First-principles data

Within r²SCAN, Y4PtGa3 (Imm2) (at 1 GPa) is found to have a first-shell Pt bond distance (max.) of 3.032 Å and a ΔV/V0 of -1.233 %.

Within HSE, Y₂Ga₄ScAlN₈ (#38) is found to have a computed band gap of 2.67 eV.

Within PET-OMat-S (machine-learned potential), Cd₂Hg₂Se₃Te (#160) (remark: without LO-TO splitting) is found to have a highest-frequency Γ mode without LO–TO splitting of 172 cm^-1.

Within r2SCAN+rVV10, ZrTe₂ (#186) is found to have a N(E) within ~0.2 eV of EF of 0.256 states/eV per atom.

Nb₂O₅ (#51) (biaxial ε∥ = +1%, (001) plane) was studied in GGA-PBEsol, where its cell volume per atom equals 12.5 Å^3/atom. Measurements on unstrained Nb2O5 (C2/c) find a volume of 11.91 Å³/atom (diffraction).

Within r²SCAN, La2SbSe (Fd-3m) is found to have a formation enthalpy of -1.91 eV atom⁻¹.

Within SOGGA11, Zr₆MnSn₂ (#189) (external pressure of 4 GPa) is found to have a N(E) within ~0.2 eV of EF of 1.098 states/eV per atom.

Ti₃Co₂Ni (#15) was studied in GGA-PBEsol, where its computed band gap equals 0.00 eV.

Within r²SCAN, Sr2Ti2As2OF2 (I4/mmm) (on the lattice of Sr2Ti2Sb2OF2) is found to have a N(E) within ~0.2 eV of EF of 0.404 states/eV per atom.

W2S2SeTe (P3m1) (-3% biaxial strain in the (0001) plane, other dimensions held) was studied in r2SCAN+D3(BJ), where its strain energy equals 31.44 meV per atom and its average in-plane normal stress (+ tensile, − compressive) equals -8.769 GPa.

Within r²SCAN, InAl₃As₄ (#42) is found to have a cell volume per atom of 24.1 Å^3/atom.

Within SevenNet-0 (machine-learned potential), Mn₃AlTe₆ (#6) is found to have a formation enthalpy of -0.21 eV atom⁻¹.

Within WC, SrIr₃Ga₂ (#191) is found to have a computed band gap of 0.00 eV.

GeZr₃O₈ (#115) was studied in GGA-PBEsol, where its lowest q = 0 optical phonon frequency ν_opt (minus sign if imaginary) equals -152.3 cm^-1.

TaNiGe (P-62m) was studied in HSE (remark: doubtful: it includes the strain energy of another functional's geometry), where its ΔE (vs. Pnma phase) equals 88.66 meV per atom.

SrScAg2Ga2 (P-3m1) (+0.75% uniaxial strain along [0001]) was studied in optB86b-vdW, where its N(E) within ~0.2 eV of EF equals 0.536 states/eV per atom, its strain energy equals 0.208 meV per atom and its uniaxial stress (tension positive) equals 0.604 GPa.

Within BLYP, Cr3FeS4 (I-42m) (on the lattice of Cu3FeS4) (remark: doubtful) is found to have a magnetic moment of 0.86 Bohr magnetons per atom.

PbMgSe₂ (#26) (in the PbCdSe₂ lattice) was studied in HSE, where its computed band gap equals 2.50 eV.

GeBi₂Se₂Te₂ (#166) (external pressure of 2 GPa) was studied in r2SCAN+rVV10, where its cell volume per atom equals 27.0 Å^3/atom.

Within GGA-PBEsol, NbVPt₁₄ (#2) is found to have a N(E) within ~0.4 eV of EF of 0.914 states/eV per atom.

Within MS-PBEl, BaLaFeO₄ (#107) is found to have a magnetic moment of 0.65 Bohr magnetons per atom.

SnS₂ (#166) was studied in LDA, where its cell volume per atom equals 22.0 Å^3/atom.

Within SevenNet-l3i5 (machine-learned potential), RuCoGe₂Si₂ (#166) is found to have an elastic stiffness constant C44 of 46.16 GPa, a Hill-averaged Poisson ratio of 0.425, an isotropic aggregate VP of 5.041 km s⁻¹, a transverse acoustic velocity vT in polycrystalline form of 1.824 km s⁻¹ and a Debye temperature ΘD from the average sound velocity of 251.3 K.

Within GGA-PBEsol, CaMn₂Sn₂ (#139) (remark: not the ground state) is found to have a mass per unit volume of 6.238 g/cc, a mean nearest-neighbour distance of 2.722 Å, an a-axis lattice constant of 4.145 Å, a lattice constant c of 12.01 Å and an average distance from the Mn site to its 4 nearest neighbors of 2.585 Å.